First-principles data

B2 AlCo (space group Pm-3m) by PET-OMat-S (machine-learned potential) -> average volume per atom 12 Å3/atom
Mn3Fe5 (space group Cmm2), at a pressure of 12 GPa by MEAM (force field) -> average volume per atom 11 Å3/atom
HfVO4 (space group I-4m2), ferromagnetic (001) sheets with alternating magnetization by PBEsol -> average volume per atom 12 Å3/atom
Sr2ZrTiO6 (space group P4mm) by PBEsol -> average volume per atom 13 Å3/atom
Sc2CoSiN4 (space group P-6m2) by PBEsol -> average volume per atom 11 Å3/atom
fluorite-type SnO2 (space group Fm-3m) by r2SCAN -> average volume per atom 11 Å3/atom [measured: SnO2 (P42/mnm): volume 11.92 Å³/atom (diffraction)]
rhombohedral Sb2Se3 by SevenNet-l3i5+D3(BJ) (machine-learned potential) -> average volume per atom 26 Å3/atom [measured: Sb2Se3 (Pnma): volume 27.09 Å³/atom (diffraction)]
cubic ZnS, uniaxial strain ε = -1% along [111] by MACE-MPA-0 (machine-learned potential) -> average volume per atom 20 Å3/atom [measured: unstrained ZnS (F-43m): volume 19.09 Å³/atom (diffraction)]
La (space group Fm-3m), at a pressure of 8 GPa by PBEsol+D3(BJ) -> average volume per atom 25 Å3/atom [measured: La (P63/mmc) at ambient pressure: volume 37.42 Å³/atom (diffraction)]
HfNbTi2O8 (space group Pmmm), at a pressure of 4 GPa by PBEsol -> average volume per atom 11 Å3/atom
Pd2Ni2GeSi3 (space group Pm), +1.5% equibiaxial strain in (001) by MACE-MPA-0 (machine-learned potential) -> average volume per atom 14 Å3/atom
NaLaZr2O6 (space group P4/mmm), at a pressure of 12 GPa by PBE -> average volume per atom 13 Å3/atom
LiMg2Mn3O8 (space group R3m), at a pressure of 5 GPa by PET-OMat-S (machine-learned potential) -> average volume per atom 10 Å3/atom
Ga7Te10 (space group R32), at 4 GPa by PBEsol -> average volume per atom 27 Å3/atom [measured: Ga7Te10 (R32) at ambient pressure: volume 31.10 Å³/atom (diffraction)]
HfSi2O6 (space group C222) by PET-OMAD-S (machine-learned potential) -> average volume per atom 17 Å3/atom
CoNi2Cu3Sn2 (space group Pm) by r2SCAN -> average volume per atom 13 Å3/atom
Ti2MoN3 (space group I4/mmm) by PBE -> average volume per atom 10 Å3/atom
LaPd2Sb2 (space group P4/nmm) by PET-OMAD-S (machine-learned potential) -> average volume per atom 22 Å3/atom
Zn2Cd4SeTe5 (space group Pmm2), +0.8% equibiaxial strain in (010) by SevenNet-0+D3(BJ) (machine-learned potential) -> average volume per atom 32 Å3/atom
BaMnGe (space group P4/nmm), -2.4% biaxial strain in the (001) plane by CHGNet 0.3.0 (machine-learned potential) -> average volume per atom 30 Å3/atom [measured: unstrained BaMnGe (P4/nmm): volume 26.93 Å³/atom (diffraction)]
Au2PbPSb (space group Amm2), +4.5% equibiaxial strain in (001) by SevenNet-l3i5 (machine-learned potential) -> average volume per atom 27 Å3/atom
TaNb3C4 (space group C2/m) by PBEsol -> average volume per atom 11 Å3/atom
Rb2GeS3 (space group C2/m), +1.5% equibiaxial strain in (001) by PBEsol -> average volume per atom 31 Å3/atom [measured: unstrained Rb2GeS3 (C2/m): volume 30.40 Å³/atom (296 K, diffraction)]
Co2HfSi2 (space group I4/mmm) by PBEsol -> average volume per atom 13 Å3/atom